Simulation summary

An atomically thin sheet of PS3Zn in R-3, #148 (4 layers) was studied in r²SCAN+rVV10, where its theoretical band gap equals 2.63 eV. In experiments on PS3Zn (C2/m), the optical gap is 3.3 eV (taking the gap as direct, at room temperature, from a Tauc plot of absorption, on a single crystal). FeCoSb4 in P2/m was studied in HSE, where its theoretical band gap equals 0.00 eV.